Computed values

GeO₂SnSr₆ (space group Pmma, #51), Pmma-type order, 33% pairs of dissimilar atoms by SevenNet-l3i5 (machine-learned potential) -> V/N 27.1 Å³/atom
chalcopyrite MgSiP2 (space group I-42d) by HSE06@PBE -> calculated band gap 2.03 eV; vs measured: band gap 2.03 eV (chalcopyrite, 298 K, pseudodirect, E perpendicular to c, photoconductivity)
TbMnHgIn3 (space group Cmcm) by DFT-PBE -> V/N 23.3 Å³/atom
SrC2N2S2 (space group C2/c) by DFT-PBEsol -> formation energy from the elements -0.46 eV/atom
Al3P2As (space group P3m1) by r2SCAN+rVV10 -> B0 87 GPa
MgMnBi (space group F-43m) by optB86b-vdW -> calculated band gap 0.00 eV
ruthenium(IV) sulfide (RuS₂) (space group Pnnm, #58) by revPBE -> formation energy from the elements -0.51 eV/atom; vs measured: RuS2 (Pa-3): formation enthalpy -205.9 kJ/mol (298 K)
F₅Li₂OSb (space group P3₁, #144), +1.6% (0001) biaxial strain by DFT-PBE -> strain energy 0.484 meV per atom, average of the two in-plane principal stresses (tension taken as positive) 1.103 GPa
mercury(II) telluride (HgTe) (space group P3₂21, #154) by DFT-PBE (remark: doubtful) -> V/N 33.7 Å³/atom; vs measured: HgTe (F-43m): volume 33.70 Å³/atom (diffraction)
chalcopyrite AgGaSe2 (space group I-42d) by DFT-r2SCAN -> G_VRH 17.22 GPa, E_Hill 46.98 GPa, stiffness matrix element C11 76.64 GPa, stiffness matrix element C12 50.24 GPa, stiffness matrix element C13 50.01 GPa; vs measured: C11 80.1 GPa (inelastic neutron scattering), C12 51.6 GPa (inelastic neutron scattering), C13 52.6 GPa (inelastic neutron scattering)
WRuO4 (space group Cmmm), +2.4% biaxial strain in the (001) plane by PET-MAD-S 1.6 (machine-learned potential) -> strain energy 12.56 meV per atom, average of the two in-plane principal stresses (tension taken as positive) 8.171 GPa
indium(II) telluride (InTe), isolated sheet by HSE06@PBE -> ionization potential (IP) 5.81 eV
wurtzite indium mononitride, -1.5% (10-10) biaxial strain by GFN1-xTB (tight binding) -> V/N 17.1 Å³/atom; vs measured: unstrained InN (P63mc): volume 15.39 Å³/atom (diffraction)
tungsten(IV) oxide (WO₂) (space group P4₂/mnm, #136), using the SnO₂ cell parameters by PET-OMAD-S (machine-learned potential) -> stiffness matrix element C44 61.37 GPa, ν_VRH 0.360, polycrystalline longitudinal elastic wave velocity vl 5.010 km s⁻¹, shear sound speed (polycrystalline) 2.344 km s⁻¹, Debye temperature from elastic wave velocities 341.4 K
ordered Si₀.₅Ge₀.₅ (space group P-6m2, #187), -2% axial strain in the [11-20] direction by PET-OMat-S (machine-learned potential) (remark: without LO-TO splitting) -> highest Γ-point phonon frequency 449 cm^-1; vs measured: Si0.5Ge0.5 (diamond-type random alloy, Fd-3m): highest zone-centre phonon 490 cm⁻¹ (film, 300 K, Raman scattering)
magnesium titanium trioxide (MgTiO₃) (space group R-3, #148), using the MgSnO₃ cell parameters by DFT-PBE (remark: doubtful) -> conduction-band effective mass 3.43 m_e